Formula; Symmetry; Case; measured; Theory; Remark; Result
triclinic LaY3Hf2Ta2N10; P1; (10-1) face; -; r²SCAN; may be polar; surface energy γ 1.71 J/m²
tetragonal PaTa; P4/nmm; -; -; r²SCAN; -; compression modulus 134 GPa
rhombohedral CuBeAlO3; R-3m; -; -; r²SCAN; -; optical dielectric constant calculated with r2SCAN 4.74
Ca6VO8; Fm-3m; -; -; r²SCAN+U; the magnetic order is undecided; "maximum on-site magnetic moment 0.83 μB; saturation magnetic polarisation Js 0.06 T; E(lowest non-FM order) − E(FM) 0.0 meV per magnetic atom"
orthorhombic Sc5Si4; Pnma; -; -; r²SCAN; -; average volume per atom 19.0 Å^3/atom
trigonal Ni4Cu2Be3Si3; P-3m1; -; -; r²SCAN; -; compression modulus 199 GPa
orthorhombic Ba(OH)I (barium hydroxide iodide); Pnma; -; -; r²SCAN+rVV10; -; "shear modulus 12 GPa; Young's modulus 31 GPa"
monoclinic Co2OsGe4Te2; Pc; -; -; r²SCAN; -; magnetization M 0.00 Bohr magnetons per atom
rhombohedral CsPd4As2; R-3m; -; -; r²SCAN; -; calculated Eg 0.00 eV
Hf2BTe MAX phase; -; -; -; r²SCAN; -; "shear modulus 94 GPa; Young's modulus 226 GPa"
tetragonal tungstia; P4/nmm; -; WO3 (P21/c): band gap = 2.7 eV (indirect); HSE; -; calculated Eg 1.74 eV
rhombohedral Th2CF; R-3m; (0001) face; -; r²SCAN+rVV10; -; surface energy γ 0.64 J/m²
sillenite-type bismuth silicon oxide; -; Cl interstitial; -; the study of a defect (r²SCAN, against HSE06's band edges); -; "E_f(defect) at EF = (EV + EC)/2 for the most favorable chemical potentials 2.58 eV; chlorine interstitial defect formation energy relative to the pure element, with the Fermi level at midgap 0.93 eV"
ThScCu4; F-43m; -; -; r²SCAN; -; E_f -0.12 eV atom⁻¹
trigonal RbSr2GdSn12O16; P3; -; -; r²SCAN; the magnetic order is undecided; magnetization M 0.22 Bohr magnetons per atom
Ba2La2Bi3; R-3m; -; -; r²SCAN+rVV10; -; "energy per unit area required to peel a layer from the bulk 34.3 meV/Å²; non-dispersion part of the exfoliation energy 25.2 meV/Å²"
W4O13; P1; -; -; r²SCAN; -; "maximum on-site magnetic moment 0.57 μB; saturation magnetic polarisation Js 0.00 T"
orthorhombic Ba2MgTe3; Pnma; (001) face; -; HSE06, as a correction to r²SCAN+rVV10; from the mean of two faces 0.8 eV apart; "HSE06 ionisation potential (IP) for the lowest-energy facet 5.04 eV; HSE06 electron affinity 2.79 eV"
cubic Mn3GaC; Pm-3m; -; -; r²SCAN; -; "density ρ 6.50 g/cm³; decomposition energy ΔEd (compound minus competing phases) -5 meV/atom; E_coh 4.19 eV atom⁻¹; DOS at the Fermi level 0.46 per eV per atom"
tetragonal ZnCoSe2; I-42d; (110) face, slab: large; -; the study of adsorption in HSE06+D4 (starting from r²SCAN+rVV10's structures); -; HSE06-D4 adsorption energy of CO -0.91 eV
monoclinic Zr5Ge3Te; Pc; spin polarisation off; -; r²SCAN; -; "density ρ 7.24 g/cm³; E_coh 5.61 eV atom⁻¹; DOS at the Fermi level 0.323 per eV per atom"
cubic PrHfO3F; Fd-3m; -; -; HSE; 4f levels left out; calculated Eg 5.57 eV
tetragonal TaPt5Al; P4/mmm; neutral vacant Pt site; -; r²SCAN with the RPA's correction; -; V_Pt formation energy (RPA-corrected) 1.92 eV
β-hafnium chloronitride; -; -; smallest direct gap = 4.0 eV (powder, optical spectroscopy); HSE; -; calculated minimum direct band gap 3.64 eV